PBEsol run on NiPdAu2In8 [I4/mmm] (remark: without LO-TO splitting) finished: highest-frequency Γ mode without LO–TO splitting = 182 cm^-1
PBEsol run on InRb2S4Sc [P2/m, no. 10] finished: V/N = 24 A^3/atom
MS2 run on B4TiY [Immm, no. 71] (remark: doubtful: it includes the strain energy of another functional's geometry) finished: ΔE_f = -0.7 eV atom⁻¹
PBEsol run on anatase (O2Ti) finished: lowest zone-center optical phonon frequency (negative if imaginary) = 134.1 cm^-1, average lattice thermal conductivity at 300 K = 9.454 W/m-K, lattice thermal conductivity in the c direction at 300 K = 6.481 W/m-K; vs observed: O2Ti (I41/amd): thermal conductivity = 4.3 W/(m K) (film, 345 nm, along c, 295 K, time-domain thermoreflectance); O2Ti (anatase, I41/amd): thermal conductivity = 5.7 W/(m K) (300 nm polycrystalline sputtered film, through-thickness, electrical conductivity below 3 S/m, pulsed light heating thermoreflectance)
PBEsol run on CsRbS [R-3m, no. 166] finished: compression modulus = 16 GPa
SCAN run on YLaSi2 [Amm2] finished: calculated VBM–CBM gap = 0.0 eV
HSE06 run on HfGeSi2O8 [Immm] finished: calculated E_g^dir = 4.608 eV, hole effective mass (harmonic mean over directions) = 1.484 m₀
PBEsol run on CuMo4 [I4/m, no. 87] finished: ρλ figure of merit for c-axis transport = 7.197 10⁻¹⁶ Ω m², ν (Hill average) = 0.374, longitudinal wave velocity of the polycrystalline aggregate = 5.774 km/s, transverse acoustic velocity v_T in polycrystalline form = 2.589 km/s, elastic Debye temperature θ_D = 354.9 K
HSE06 run on CaIn2O4 [P21/m, no. 11] finished: calculated E_g^dir = 3.717 eV; vs observed: CaIn2O4 (orthorhombic, Pnma): band gap = 3.88 eV (powder, diffuse reflectance)
r2SCAN run on Ag2RhZr [I4/mmm, no. 139] finished: V/N = 17 A^3/atom
PBEsol run on AlRu7 [Fmm2, no. 42] finished: bulk resistivity at room temperature = 33 micro-ohm cm
PBEsol run on PdInO2 [P63/mmc] (remark: without LO-TO splitting) finished: highest-frequency Γ mode without LO–TO splitting = 666 cm^-1
r2SCAN run on C5GeSi5Sn [P3m1, no. 156], +1.6% biaxial strain in the (0001) plane, other dimensions held finished: lowest zone-center optical phonon frequency (negative if imaginary) = 79.00 cm^-1
LDA+SOC run on Ir2Sn2Zn [P-3m1, no. 164] finished: electronic DOS in a window of about ±0.2 eV centered on the Fermi energy = 0.443 states/eV per atom
LDA run on V2H [C222] finished: ΔE_f = -0.2 eV atom⁻¹
PBEsol run on In4Al2As3P3 [P3m1] finished: hole effective mass (harmonic mean over directions) = 0.171 m₀, VRH shear modulus G = 32.23 GPa, Young's modulus (Voigt–Reuss–Hill average) = 83.20 GPa, single-crystal elastic constant C11 = 112.8 GPa, single-crystal elastic constant C12 = 47.93 GPa